tetragonal ordered In0.75Ga0.25P in P-4m2 (constrained to the In3GaAs4 lattice) was studied in HISS, where its calculated smallest direct gap equals 1.213 eV. When In0.75Ga0.25P (P63mc) is measured, the band gap is 1.6 eV (nanostructure, 10 K, photoluminescence assigned to band-to-band emission).